DFT (PBEsol) gives ReCuPt₄Ga₂ (space group R3̄m) a formation energy of -0.11 eV/atom.

Measurements on unstrained NiCl2 (R-3m) find an ordered moment of 2.11 μB (for Ni). B3LYP gives CdCl2-type NiCl2 (space group R-3m) (-4.5% biaxial strain in the (0001) plane) a largest spin moment on one atom of 1.561 μB.

DFT (PBEsol) predicts that CoTaAg2 (space group Imm2) (at 3 GPa) has a volume of 14.9 Å³/atom.

DFT (PBEsol) gives a two-dimensional structure of chromium(III) oxide chloride an electron affinity of 4.90 eV.

DFT (PBE) gives aluminium niobate (space group P4̄m2) a lattice constant a of 3.406 Å, a lattice constant c of 5.227 Å, a density of 5.035 g/cm³ and a mean distance to the nearest neighbour of 1.911 Å.

DFT (PBEsol) gives RuCo₂Si₆ (space group Immm) (external pressure of 5 GPa) a density of states within about 0.2 eV of the Fermi level of 0.428 states/eV per atom.

DFT (r2SCAN) gives GaAlO₃ (space group R32) a formation energy of -2.72 eV/atom.

DFT (PBE) gives TiTaRu₂ (space group P4/mmm) (external pressure of 4 GPa) a density of states within about 0.2 eV of the Fermi level of 0.799 states/eV per atom and a mean Fermi velocity of 3.071 10⁵ m/s.

DFT (r2SCAN) predicts that CdAs (space group Pbca) has a formation energy of -0.16 eV/atom.

GW (G0W0 from PBE) predicts that BeY₃PS₄ (space group P4̄3m) has a theoretical smallest direct gap of 2.665 eV.

rev-vdW-DF2 predicts that ScBN₂ (space group Amm2) (at the lattice parameters of AlBN₂) has a mean distance to the nearest neighbour of 1.513 Å and a mean distance from the Sc site to its 3 nearest neighbours of 1.851 Å.

MACE-MPA-0 (machine-learned potential) gives Sn₂HfTiO₆ (space group I4mm) (at the lattice parameters of Ge₂HfTiO₆) a lowest optical phonon at the zone centre (negative if imaginary) of -62.32 cm⁻¹.

vdW-DF-cx gives WMoO₆ (space group Amm2) a formation energy of -2.22 eV/atom.

DFT (PBE) predicts that TaRuZn₂ (space group Fm3̄m) (remark: without LO-TO splitting) has a highest zone-center phonon frequency of 233 cm-1.

Experiment gives unstrained MgGeO3 (Pbca) an optical gap of 5.68 eV (polycrystal, 295 K, diffuse reflectance). DFT (r2SCAN) predicts that magnesium metagermanate (space group R3̄) (at the lattice parameters of MgSiO₃) has a theoretical smallest direct gap of 6.247 eV.

DFT (PBEsol) gives Cd5S2Se2Te (space group I-4m2) (+0.75% biaxial strain in the (100) plane) an energy relative to the unstrained cell of 0.616 meV/atom and a mean in-plane stress, positive in tension of 0.597 GPa.

DFT (LDA) predicts that Zn₂SeTe (space group P3m1) ((101̄0) in-plane biaxial strain of -2%) (remark: doubtful: the gap is so narrow that the bands may be inverted) has a hole mass (harmonic mean over directions) of 0.155 m_e.

LAK gives AlGaN₂ (space group R3̄m) a theoretical band gap of 3.31 eV.

DFT (r2SCAN) gives V₂STe₂ (space group P3m1) (remark: doubtful: the cells may be in different spin or electronic states, so their differences needn't come from the stated change) a density of states within about 0.4 eV of the Fermi level of 0.577 states/eV per atom and a largest spin moment on one atom of 1.949 μB.

DFT (PBE) gives RbYOS (space group Pmm2) (remark: doubtful: it includes the strain energy of another functional's geometry) a formation energy of -2.03 eV/atom.

DFT (LDA) predicts that Mg2CdZn5O8 (space group Cm) (+1% biaxial strain in the (001) plane) has a mean electron effective mass of 0.20 m_e.

vdW-DF-C09 gives WMoS2Se2 (space group P3m1) (-0.75% biaxial strain in the (0001) plane) a hole mass (harmonic mean over directions) of 0.832 m_e.

LDA (VWN) gives W₃NbS₈ (space group P6̄m2) (remark: doubtful) a density of states within about 0.4 eV of the Fermi level of 0.187 states/eV per atom.

PBE+U predicts that GdZrBi₄ (space group Pnnm) has a formation energy of -0.41 eV/atom.

revPBE+D3(BJ) predicts that w-aluminium nitride (uniaxially strained by +3% along [112̄0]) has a mean electron effective mass of 0.35 m_e.

PET-OMAD-S (machine-learned potential) gives TaVMoP₃ (space group P6̄) a formation energy of -0.91 eV/atom.

GFN1-xTB (tight binding) predicts that SnSi4C5 (space group I-4m2) (-0.75% biaxial strain in the (001) plane) has a volume of 11.6 Å³/atom.

DFT (PBE) predicts that a two-dimensional structure of PdPtAsI has a density of states within about 0.2 eV of the Fermi level of 0.402 states/eV per atom.

DFT (PBE) gives WReS₃Se (space group P3m1) a density of states within about 0.2 eV of the Fermi level of 0.453 states/eV per atom, a spin polarisation near the Fermi level of 21.18 % and a largest spin moment on one atom of 0.485 μB.

DFT (LDA) predicts that 2H-elemental silver ((0001) in-plane biaxial strain of -2%) has a lowest optical phonon at the zone centre (negative if imaginary) of 68.92 cm⁻¹.

Experimentally, CuTe (Pmmn) has a volume of 21.37 Å³/atom (diffraction). MACE-MPA-0 (machine-learned potential) gives copper(II) telluride (space group P6₃/mmc) a volume of 25.7 Å³/atom.

DFT (PBEsol) gives cubic cesium lead tribromide (space group Pm3̄m) (uniaxially strained by +2% along [110]) a lowest optical phonon at the zone centre (negative if imaginary) of -25.26 cm⁻¹.